Crystal  Symmetry  Case  Method  Remark  V/N [Å³ per atom]  lab value
B8CrW  C2/m  -1.5% biaxial strain in the (100) plane  DFT-PBE  -  7.9  -
Pt2GeSi  Pmc21  -3% biaxial strain in the (001) plane  MACE-MPA-0 (machine-learned potential)  -  15.6  -
4H-Ge  P6_3/mmc  -  DFT-PBE  -  24.0  Ge (Fd-3m): volume = 22.63 Å³/atom (diffraction)
2H-CuAlO2  P63/mmc  -  DFT-PBE  -  10.3  volume = 9.99 Å³/atom (diffraction)
TiWAl6  P4/mmm  -0.8% biaxial strain in the (001) plane  EAM (force field)  doubtful: it relaxed to a cell whose proportions differ from the given one's by over 8%  16.8  -
LaHfNO2  Pmma  -  DFT-PBEsol  -  13.8  -
alpha-CdSO4  Pmn21  -1.5% uniaxial strain along [001]  DFT-PBE  -  12.9  unstrained CdSO4 (Pmn21): volume = 12.12 Å³/atom (diffraction)
C2HfTa  R-3m  -  DFT-PBE  -  11.9  -
Zn  I-43d  -  DFT (LDA)  -  14.3  Zn (P63/mmc): volume = 15.21 Å³/atom (diffraction)
ordered In0.4Ga0.2Al0.4P  Cm  +1.5% biaxial strain in the (100) plane  GFN1-xTB (tight binding)  -  23.7  -
CuInNiSn  Pmn2_1  -  DFT-PBE  -  17.7  -
KLiMnS2  I-4m2  -  DFT-PBEsol  not the ground state  20.8  -
ordered Sc0.5Al0.5N  P4/mmm  -  WC  -  10.0  -
TiWRu2  Pmma  -  MACE-MPA-0 (machine-learned potential)  -  14.8  -
Cd2HgS2Se  P3m1  +1.6% biaxial strain in the (0001) plane  optB86b-vdW  -  27.4  -
Fe6PtNi  P4/mmm  -  PET-OMat-S (machine-learned potential)  doubtful: it relaxed to a cell whose proportions differ from the given one's by over 8%  12.3  -
AlGa2N3  P3m1  -  DFT-PBE  -  11.4  -
NbO8ScSi2  I-4m2  -  MACE-MPA-0 (machine-learned potential)  -  10.8  -
AlCdInO4  R3m  -  SevenNet-0 (machine-learned potential)  -  12.7  -
O2Si  P6_522  -  DFT-PBEsol  -  18.2  O2Si (P3121): volume = 12.62 Å³/atom (diffraction)
Al5C3N  P63/mmc  -1% uniaxial strain along [0001]  DFT-PBEsol  -  11.1  unstrained Al5C3N (P63mc): volume = 11.22 Å³/atom (diffraction)
WMoO6  P4/nmm  +3% biaxial strain in the (001) plane  PET-OMat-S (machine-learned potential)  -  14.8  -
BSc3Sn  Pm-3m  -1% uniaxial strain along [111]  DFT-PBE  -  20.1  unstrained BSc3Sn (Pm-3m): volume = 19.10 Å³/atom (diffraction)
AuCrTe2  P-3m1  -  DFT-PBE  -  23.9  -